formula, symmetry, theory, remark, net magnetic moment [μB/atom], experiment
MgBe3S4, I-42m, r2SCAN+rVV10, -, 0.00, -
LuAgTe2, P3m1, r2SCAN+rVV10, -, 0.00, -
tetragonal TlSe, -, HSEsol, -, 0.00, -
Cs2CuNiO4, P42/m, r2SCAN+U, -, 0.38, -
Ra4Sr2Bi2O11, I4/mmm, r2SCAN, -, 0.00, -
InTa3O9, P-1, r2SCAN, -, 0.00, -
DyRuSi, Pnma, PBE, 4f moments left out, 0.00, -
Li5Ti3O8, R-3m, r2SCAN+U, the magnetic order is undecided, 0.00, -
SmAgS2, P-3m1, vdW-DF-cx, 4f moments left out, 0.00, -
Rb3Ag2F11, I4/mmm, r2SCAN, -, 0.00, -
Mn2SbTe, I-42d, r2SCAN, -, 2.25, -
AgMoF8, P42/m, r2SCAN+U, -, 0.00, -
BaMnCrF7, Imma, PBE, -, 0.80, -
Li6CdS4, P-42m, r2SCANh, -, 0.00, -
TlH2PO4, P21, r2SCAN+rVV10, -, 0.00, -
MgNiCrO4, Imma, r2SCAN, -, 0.57, -
Nb5AuBeSi, Fmmm, r2SCAN, -, 0.00, -
As8S9Cl2, Cm, r2SCAN+D4, -, 0.00, -
TiFe3Co4, P4/mmm, r2SCAN, -, 1.90, -
CaLuCuS3, P21/m, HSEsol, -, 0.00, -
Ba2ThHfO6, C2/m, r2SCAN, -, 0.00, -
ZnCr2S4, Imma, r2SCAN, the magnetic order is undecided, 0.86, "ZnCr2S4 (Fd-3m): saturation moment per atom 0.8571 μB (single crystal, in a saturating field, 1.5 K, pulsed-field magnetisation)"
InCl, P4/nmm, r2SCAN, -, 0.00, -
LiHfON, I41md, PBE0, -, 0.00, -